When the (11-20) surface of trigonal GaAlNAs [P3m1] (3.5 Å film) is calculated with DFT-PBEsol, the ionization potential is 5.39 eV.
We ran DFT-PBEsol on the (100) surface of orthorhombic PtNiGeSi [Pmn2_1] (5.3 Å film) and found that its mean nearest-neighbor separation is 2.328 Å, its z_max − z_min of the slab's atomic positions is 3.523 Å and its smallest interatomic separation is 2.278 Å.
When B20 MnSi [P2_13] is calculated with SevenNet-0 (machine-learned potential), the average volume per atom is 11.6 A^3/atom. Experimentally, it has a volume of 11.84 Å³/atom (diffraction).
We ran SevenNet-0 (machine-learned potential) on the (110) surface of Rh [Fm-3m] (5.3 Å film) and found that its E_surf is 1.66 J/m².
When the (010) surface of orthorhombic Ta2WMo2 [Fmmm] (9.1 Å film) is calculated with DFT-PBEsol, the electron work function is 4.79 eV.
When trigonal ordered Mg0.5Hg0.5Se [P3m1] is calculated with DFT-r2SCAN, the a-axis length is 4.301 Å and the cell parameter along the c axis is 6.972 Å.
We ran DFT-PBE on GdAlO3 [R-3c] and found that its maximum atom-resolved spin moment is 6.779 μ_B. Experimentally, GdAlO3 (Pnma) has an ordered moment of 6.1 μB (for Gd, below 0.83 of the Néel temperature, neutron diffraction).
When the (11-20) surface of trigonal InAuSb2 [P3m1] (8.6 Å film) is calculated with PET-OMat-S (machine-learned potential), the E_surf is 0.18 J/m².
We ran SevenNet-0 (machine-learned potential) on the Al_Ge defect (site 1 of 2) in monoclinic ordered Ge0.75Si0.25O2 [C2/m] (1 in 9) and found that its energy of substitution is -2.35 eV.
When triclinic ScGaGeSiO7 [P1] is calculated with DFT-PBEsol, the VRH shear modulus G is 62.53 GPa, the Hill Young's modulus EH is 164.4 GPa, the max. Γ phonon freq. (computed cell) is 1045 cm-1, the Poisson's ratio from the Hill-averaged bulk and shear moduli is 0.315, the longitudinal wave speed cL in a polycrystal is 7.272 km s⁻¹ and the isotropic aggregate VS is 3.780 km s⁻¹.
We ran PW91 on orthorhombic TlIn [Imma] and found that its calculated band gap is 0.00 eV. In the lab, TlIn (phase not stated) shows a band gap of 0 eV (a metal, no gap).
When monoclinic ordered SnSe0.5S0.5 [C2/m] is calculated with DFT-PBEsol, the a-axis length is 7.166 Å, the b is 4.136 Å, the cell parameter along the c axis is 7.145 Å, the ρ_calc is 5.798 g/cm3, the mean nearest-neighbor separation is 2.901 Å and the average distance from S to its 6 nearest neighbors is 2.881 Å.
When the Hf_W defect in W (1 in 32) is calculated with DFT-PBE (remark: doubtful: it includes the strain energy of another functional's geometry), the energy of substitution is -0.15 eV.
When cubic ordered Cs0.75K0.25Br [Im-3m] is calculated with SevenNet-l3i5 (machine-learned potential), the VRH shear modulus G is 6.33 GPa, the Hill Young's modulus EH is 16.51 GPa, the max. Γ phonon freq. (computed cell) is 77.27 cm-1, the Poisson's ratio from the Hill-averaged bulk and shear moduli is 0.305, the longitudinal wave speed cL in a polycrystal is 2.412 km s⁻¹ and the isotropic aggregate VS is 1.277 km s⁻¹.
When the Ge_Al defect (site 4 of 4) in triclinic InAl2Sb3 [P1] (1 in 8) is calculated with DFT-PBEsol, the calculated ε(lowest unoccupied) − ε(highest occupied) is 0.000 eV.
When the (110) surface of CaF2-type NiSi2 (9.5 Å film) is calculated with MACE-MPA-0 (machine-learned potential), the E_surf is 1.17 J/m².